formula; space group; measured; theory; result
FeSi2; Cmce; Debye temperature 630 K (0 K, calorimetric, heat capacity); LAK; "longitudinal sound velocity 8.78 km s⁻¹; transverse sound velocity 5.42 km s⁻¹; Debye temperature TD 770 K"
Co2Al5; P63/mmc; Debye temperature 601 K (single crystal, calorimetric, relaxation calorimetry); OFR2; "longitudinal sound velocity 7.63 km s⁻¹; transverse sound velocity 4.54 km s⁻¹; Debye temperature TD 629 K"
Y2Fe14B; P4_2/mnm, #136; Debye temperature 429 K (298 K); r2SCAN meta-GGA; "longitudinal sound velocity 6.02 km s⁻¹; transverse sound velocity 3.36 km s⁻¹; Debye temperature TD 468 K"
zinc tungsten oxide; P2/c, #13; -; rVV10; "longitudinal sound velocity 5.30 km s⁻¹; transverse sound velocity 2.57 km s⁻¹; Debye temperature TD 377 K"
rock-salt rubidium bromide; Fm-3m, #225; longitudinal speed of sound 2.587 km/s (NaCl structure, polycrystal, derived from elastic constants and density, VRH average), transverse speed of sound 1.403 km/s (isotropic speed), Debye temperature 131 K (calorimetric, limit T to 0 K); vdW-DF-cx; "longitudinal sound velocity 2.55 km s⁻¹; transverse sound velocity 1.41 km s⁻¹; Debye temperature TD 128 K"
yttrium iron garnet; Ia-3d, #230; longitudinal speed of sound 7.2 km/s (garnet), transverse speed of sound 3.87 km/s (garnet, single crystal), Debye temperature 472 K (garnet, powder, Fe at tetrahedral 24d site, from recoil-free fraction, Mössbauer absorption area); RPBE; "longitudinal sound velocity 6.60 km s⁻¹; transverse sound velocity 3.54 km s⁻¹; Debye temperature TD 509 K"
half-Heusler LuPtBi; F-43m; Debye temperature 190 K (cubic half-Heusler, calorimetric, specific heat); rev-vdW-DF2; "longitudinal sound velocity 3.40 km s⁻¹; transverse sound velocity 1.77 km s⁻¹; Debye temperature TD 203 K"
fluorite-type lutetium dihydride; Fm-3m, #225; Debye temperature 361 K; r2SCAN+D4; "longitudinal sound velocity 4.47 km s⁻¹; transverse sound velocity 2.70 km s⁻¹; Debye temperature TD 406 K"
C40 vanadium disilicide; P6_422, #181; longitudinal speed of sound 8.76 km/s (by ultrasonic measurement), transverse speed of sound 5.535 km/s (ultrasonic), Debye temperature 665 K (calorimetric, low-temperature specific heat); GGA-PBEsol; "longitudinal sound velocity 9.11 km s⁻¹; transverse sound velocity 5.72 km s⁻¹; Debye temperature TD 809 K"
Cr3Si-type triniobium aluminide; -; longitudinal speed of sound 5.76 km/s (polycrystal, 300 K), Debye temperature 290 K; r2SCAN+rVV10; "longitudinal sound velocity 5.43 km s⁻¹; transverse sound velocity 2.16 km s⁻¹; Debye temperature TD 271 K"
stage-1 rubidium graphite; -; Debye temperature 361.9 K (calorimetric, low-temperature calorimetry); optB86b-vdW; "longitudinal sound velocity 8.81 km s⁻¹; transverse sound velocity 5.28 km s⁻¹; Debye temperature TD 350 K"
ytterbium; Fm-3m, #225; "Yb (fcc, Fm-3m): longitudinal speed of sound 1820 m/s; Yb (phase not stated): Debye temperature 120 K (low temperature limit)"; revTPSS; "longitudinal sound velocity 2.06 km s⁻¹; transverse sound velocity 1.15 km s⁻¹; Debye temperature TD 104 K"
NaI; Fm-3m; longitudinal speed of sound 2.72 km/s (298 K), transverse speed of sound 1.518 km/s (NaCl structure, polycrystal, derived from elastic constants and density, VRH average), Debye temperature 164 K (calorimetric, near 0 K, from T^3 law); AM05; "longitudinal sound velocity 2.62 km s⁻¹; transverse sound velocity 1.50 km s⁻¹; Debye temperature TD 151 K"
BaSn5; P6/mmm, #191; Debye temperature 182.5 K (hexagonal, AlB2-derived variant, single crystal, calorimetric, relaxation heat capacity); vdW-DF3-opt2; "longitudinal sound velocity 3.02 km s⁻¹; transverse sound velocity 1.58 km s⁻¹; Debye temperature TD 166 K"
B2 caesium chloride; -; longitudinal speed of sound 2.809 km/s (CsCl type, 298 K, Hill average from single-crystal constants, ultrasonic pulse), transverse speed of sound 1.585 km/s (CsCl structure, polycrystal, derived from elastic constants and density, VRH average), Debye temperature 159 K (from elastic constants); revPBE+D3; "longitudinal sound velocity 2.55 km s⁻¹; transverse sound velocity 1.47 km s⁻¹; Debye temperature TD 144 K"
rock-salt silver(I) bromide; -; longitudinal speed of sound 3.06 km/s (low temperature, LA phonon velocity near zone centre), Debye temperature 144 K (298 K, calorimetric, room temperature fit); RPBE; "longitudinal sound velocity 2.47 km s⁻¹; transverse sound velocity 0.998 km s⁻¹; Debye temperature TD 112 K"
NaCl-type potassium iodide; -; longitudinal speed of sound 2.536 km/s (rock salt, single crystal, 295 K, Hill average of single-crystal constants, ultrasonic pulse), transverse speed of sound 1.382 km/s (rock salt, single crystal, 295 K, Hill average of single-crystal constants, ultrasonic pulse), Debye temperature 132 K (cubic); GGA-PBE; "longitudinal sound velocity 2.47 km s⁻¹; transverse sound velocity 1.38 km s⁻¹; Debye temperature TD 124 K"
ErAG (ErAG); -; Debye temperature 630 K; r2SCAN+D3; "longitudinal sound velocity 7.39 km s⁻¹; transverse sound velocity 4.26 km s⁻¹; Debye temperature TD 643 K"
Ca3Al2Si3O12; Ia-3d; longitudinal speed of sound 9.31 km/s (grossular, 298 K, Voigt-Reuss-Hill average), transverse speed of sound 5.43 km/s (grossular, 298 K, Voigt-Reuss-Hill average), Debye temperature 824 K (grossular garnet, 300 K); r2SCAN+D3; "longitudinal sound velocity 9.42 km s⁻¹; transverse sound velocity 5.53 km s⁻¹; Debye temperature TD 838 K"
fcc metallic rhodium; -; longitudinal speed of sound 6190 m/s, Debye temperature 478 K (from elastic constants); r2SCAN meta-GGA; "longitudinal sound velocity 6.32 km s⁻¹; Debye temperature TD 496 K"
H-phase Ti2AlC; -; longitudinal speed of sound 8.525 km/s (polycrystal, ultrasonic speeds of sound), transverse speed of sound 5.298 km/s (polycrystal, ultrasonic speeds of sound), Debye temperature 732 K (polycrystal, from elastic constants, ultrasonic speeds of sound); revPBE; "longitudinal sound velocity 8.44 km s⁻¹; transverse sound velocity 5.30 km s⁻¹; Debye temperature TD 718 K"
beta-carborundum; -; "longitudinal speed of sound 11.2 km/s (cubic), Debye temperature 1200 K (3C); SiC (phase not stated): transverse speed of sound 7750 m/s (ceramic, ultrasonic pulse-echo)"; GGA-PBE; "longitudinal sound velocity 12.1 km s⁻¹; transverse sound velocity 7.66 km s⁻¹; Debye temperature TD 1135 K"
layered perovskite SRO214; -; Debye temperature 417 K (polycrystal, calorimetric, low-temperature limit, fit 4-12 K, relaxation calorimetry); optB86b-vdW; "longitudinal sound velocity 6.28 km s⁻¹; transverse sound velocity 3.34 km s⁻¹; Debye temperature TD 463 K"
α-bismuth trioxide; -; Debye temperature 316 K (α); optB88-vdW; "longitudinal sound velocity 3.40 km s⁻¹; transverse sound velocity 1.85 km s⁻¹; Debye temperature TD 237 K"